Computed values

Formula, Space group, Case, Method, Remark, Theoretical band gap [eV], experiment
Nb2PtAu, P4/mmm, -, HSEsol+SOC, -, 0.00, -
Ag2CaCl4, C2/m, -, HSE06, -, 3.92, -
GaAsO4, Cmmm, on the lattice of AlAsO4, HSE06, -, 3.56, -
Cd6SeTe3S2, C2, -, LDA, -, 0.00, -
Sr4GeTeI2, P2/m, "+3% uniaxial strain along [100], other dimensions held", HSE06, -, 0.75, -
SnGeO4, Cmmm, "+3% biaxial strain in the (001) plane, other dimensions held", MVS, -, 1.59, -
Ga2AlNP2, I-4m2, "+3% uniaxial strain along [001], other dimensions held", revPBE0, -, 2.02, -
SrCuO6I, P312, +1.5% uniaxial strain along [1-100], r2SCAN, doubtful: two programs disagree under PBEsol, 1.15, -
ordered Mg0.5Zn0.5S0.5Se0.5, P-4m2, -, RS-DDH+SOC, -, 3.48, -
rhombohedral Ba2BiTaO6, -, +2% biaxial strain in the (10-10) plane, BLYP, "doubtful: the cells may differ in a second way, such as a distortion that only some of them made, so their differences needn't come from the stated change", 2.53, "Ba2BiTaO6 (R-3): band gap = 3.2 eV (film, 40 nm, optical absorption)"
orthorhombic silicon disulfide, Ibam, +1.8% shear strain between [100] and [010], DSH, "doubtful: differences from other cells or methods may come from unequal k-meshes, smearings or other settings", 4.74, -
Cu2ZnGeSeSTe2, Cm, -, HSE06, doubtful, 0.49, -
hexagonal diamond silicon, P63/mmc, "+3% biaxial strain in the (10-10) plane, other dimensions held", GW (G0W0 from r2SCAN), -, 0.87, "unstrained Si (4-layer polytype, P63/mmc): band gap = 1.2 eV (optical transmission)"
Sr2SiF8, C2/m, +1% uniaxial strain along [001], r2SCANh, -, 8.64, -
ordered Cu2ZnSi0.5Ge0.5S4, Pm, on the lattice of Cu4Cd2SiGeS8, PBEsol, -, 0.52, -
SnWS4, P-6m2, -, r2SCAN+SOC, doubtful: the gap is so narrow that the bands may be crossed or inverted, 0.02, -